Calculated properties

Crystal; Symmetry; System; observed; Theory; Volume [Å³ per atom]
monoclinic WSiC2; Cm, monoclinic; -; -; PET-OMat-S (machine-learned potential); 11.8
monoclinic MnCl2 (manganese(II) chloride); C2/m, monoclinic; -; -; LDA; 20.5
rhombohedral ordered Ge0.3Si0.7; R3m, rhombohedral; -0.8% equibiaxial strain in (010); -; PBEsol; 20.7
monoclinic Al3GaIn2N6; Cm, monoclinic; -; -; PBEsol; 12.1
hexagonal Fe6PbCSn3; P63/mmc, hexagonal; -; -; PBE; 15.5
hexagonal BeZrSi; P63/mmc, hexagonal; +0.75% equibiaxial strain in (10-10); -; WC; 14.5
monoclinic NbTaO5; Pm, monoclinic; under 6 GPa; -; r2SCAN; 13.5
rhombohedral Rh2Se3; R-3c, rhombohedral; under 1.5 GPa; -; PET-OMat-S (machine-learned potential); 19.0
orthorhombic VTiO4; Cmmm, orthorhombic; +3% equibiaxial strain in (001); -; PBE; 10.8
corundum-type indium oxide; R-3c, rhombohedral; -; volume 12.61 Å³/atom (diffraction); MACE-MPA-0 (machine-learned potential); 13.2
orthorhombic GeSiCSn; Pmm2, orthorhombic; -; -; PBE; 18.5
rhombohedral NbVSiN; R3m, rhombohedral; under 6 GPa; -; r2SCAN; 12.2
hexagonal NbInC2; P63mc, hexagonal; -; -; r2SCAN; 15.5
trigonal Sr3O2Se; P-3m1, trigonal; -; -; PBEsol; 20.6
orthorhombic Ti2TaC3; Immm, orthorhombic; -; -; PBE; 10.6
B2 AlIr; Pm-3m, cubic; under 6 GPa; -; vdW-DF-C09; 13.2